Formula	Symmetry	Case	experiment	Functional	Result
Ru$_{8}$Cu	I4/mmm	-	-	PBEsol	elastic stiffness constant C$_{33}$ 493.4 GPa; elastic stiffness constant C$_{44}$ 231.6 GPa; Hill-averaged Poisson ratio 0.258; polycrystalline P-wave velocity 6.717 km s⁻¹; isotropic aggregate V$_{S}$ 3.838 km s⁻¹; θ$_{D}$ from the mean sound velocity 537.0 K
ScPd$_{6}$Ge$_{2}$	P$\bar{6}$2m	fixed ScPd$_{6}$Sn$_{2}$ cell	-	PBEsol	elastic stiffness constant C$_{33}$ 112.7 GPa; elastic stiffness constant C$_{44}$ 34.86 GPa; Hill-averaged Poisson ratio 0.384
α-WC	-	-	C33 = 972 GPa (single crystal), C44 = 328 GPa (single crystal), Poisson's ratio = 0.22 (298 K), longitudinal speed of sound = 7.18 km/s (ceramic, 98.5% dense, sound velocity measurement), transverse speed of sound = 3980 m/s, or 3.98 km/s, Debye temperature = 621 K (calorimetric, per gram-atom basis, average or preferred value, low-temperature heat capacity)	PBEsol	elastic stiffness constant C$_{33}$ 987.9 GPa; elastic stiffness constant C$_{44}$ 320.6 GPa; Hill-averaged Poisson ratio 0.209; polycrystalline P-wave velocity 7.151 km s⁻¹; isotropic aggregate V$_{S}$ 4.340 km s⁻¹; θ$_{D}$ from the mean sound velocity 655.8 K
B$_{2}$AsBi	R3m	-	-	r2SCAN	elastic stiffness constant C$_{33}$ 255.7 GPa; elastic stiffness constant C$_{44}$ 78.62 GPa; Hill-averaged Poisson ratio 0.167; polycrystalline P-wave velocity 5.438 km s⁻¹; isotropic aggregate V$_{S}$ 3.439 km s⁻¹; θ$_{D}$ from the mean sound velocity 437.4 K